First-principles data

We ran r2SCAN on Ti4Nb4Zn (space group I4/mmm, No. 139) and found that its D(E) averaged from about 0.4 eV below to about 0.4 eV above EF is 1.238 states/eV per atom.

We ran r2SCAN on HgZn3S3Se (space group R3m, No. 160) and found that its calculated minimum direct band gap is 1.178 eV.

When a Ga-for-B substitution (Ga_B) in ThRh2B2C (space group I4/mmm, No. 139) (substituted fraction x = 1/10) is calculated with r2SCAN, the substitutional energy is 1.73 eV.

When Mg6In2Ga(10-10) surface (space group P-62m, No. 189) (thickness t = 20.8 Å) is calculated with r²SCAN+SOC (remark: doubtful: the k-mesh, or the interpolation on it, may be too coarse), the D(E) averaged from about 0.2 eV below to about 0.2 eV above EF is 0.291 states/eV per atom.

We ran PBEsol on the (11-20) surface of LaCo2 (space group P6/mmm) (3.9 Å film) and found that its magnetic moment is 0.75 μB/atom.

When TmPd2In (space group Fm-3m) is calculated with PBEsol, the a-axis lattice constant is 6.669 Å.

When a Ni-for-Si substitution (Ni_Si) in barium disilicide (space group P6/mmm, No. 191) (substituted fraction x = 1/24) is calculated with PBEsol (remark: doubtful), the substitutional energy is -1.01 eV.

We ran PET-OMat-S (machine-learned potential) on an I-for-Se substitution (I_Se) in magnesium indium selenide (space group I-4, No. 82) (substituted fraction x = 1/20) and found that its substitutional energy is 0.33 eV.

We ran r²SCAN-L on an As-for-Ge substitution (As_Ge) in copper germanium telluride (space group Cm, No. 8) (substituted fraction x = 1/5) (remark: doubtful: the average over energy may be far from the value at the Fermi level itself, and can even change the other way) and found that its D(E) averaged from about 0.4 eV below to about 0.4 eV above EF is 0.276 states/eV per atom.

We ran HSE06 on Cr2ZrS4(001) surface (space group C2/m, No. 12) (thickness t = 16.2 Å) and found that its calculated electronic band gap is 0.00 eV.

We ran r2SCAN on a neutral Rh vacancy in Y2Rh3Cu (space group R-3m) (24-atom cell) and found that its average outward displacement of the defect's nearest neighbors is -0.008 Å and its maximum host-atom displacement is 0.053 Å.

When CsGaP(100) surface (space group Immm, No. 71) (thickness t = 7.7 Å) is calculated with PBEsol, the electron affinity (EA) is 2.94 eV.

We ran HSE06 on TaW (space group R3, No. 146) and found that its calculated electronic band gap is 0.00 eV.

We ran HSE06 on the (100) surface of ZrNiCuSi2 (space group I-4m2) (3.7 Å film) and found that its D(E) averaged from about 0.2 eV below to about 0.2 eV above EF is 0.282 states/eV per atom.

We ran HSE06 on the (111) surface of Co3Ni (space group Pm-3m) (6.0 Å film) and found that its calculated electronic band gap is 0.00 eV.

In the lab, bulk MnO2 (P42/mnm) shows a band gap of 0.26 eV (powder). When manganese dioxide(001) surface (space group Fd-3m, No. 227) (thickness t = 4.0 Å) is calculated with HSE06 (remark: not the ground state), the calculated electronic band gap is 1.81 eV.

We ran RS-DDH on a Nb-for-Ni substitution (Nb_Ni) in barium nickelate (space group P63mc, No. 186) (substituted fraction x = 1/6) (remark: doubtful: the run may have ended in a false, metastable or unconverged electronic or spin state) and found that its calculated maximum gap around the Fermi energy is 1.561 eV and its calculated electronic gap between occupied and empty levels is 0.000 eV.

We ran HSE06 on a Hf-for-Ti substitution (Hf_Ti) (next to 12 Mo and 2 Ti) in Ti3Mo13 (space group Amm2, No. 38) (substituted fraction x = 1/6) and found that its D(E) averaged from about 0.4 eV below to about 0.4 eV above EF is 0.515 states/eV per atom.

We ran r²SCAN+SOC on TiNb2Mo(110) surface (space group Fm-3m, No. 225) (thickness t = 9.1 Å) (remark: doubtful: it includes the strain energy of another functional's geometry) and found that its γ_surf is 2.25 J m-2.

When a Zn-for-Sn substitution (Zn_Sn) in C15b MgCu4Sn (substituted fraction x = 1/4) is calculated with PBEsol, the substitutional energy is 0.64 eV.

We ran HISS+SOC on KAuS3 (space group C2/c, No. 15) and found that its calculated maximum gap around the Fermi energy is 3.161 eV and its calculated electronic gap between occupied and empty levels is 3.161 eV.

When the (110) surface of FeCoSb4 (space group P2/m) (11.2 Å film) is calculated with r2SCAN, the D(E) averaged from about 0.2 eV below to about 0.2 eV above EF is 0.395 states/eV per atom, the spin polarization near the Fermi level is -38.80 % and the largest on-site spin moment is 2.122 μB.

We ran AM05 on HfV2O6(110) surface (space group C2/m, No. 12) (thickness t = 12.9 Å) and found that its E_vac − E_VBM is 4.31 eV.

When a neutral Sn vacancy in Pt4Sn (space group C2/c) (30-atom cell) is calculated with r2SCAN, the D(E) averaged from about 0.4 eV below to about 0.4 eV above EF is 0.613 states/eV per atom.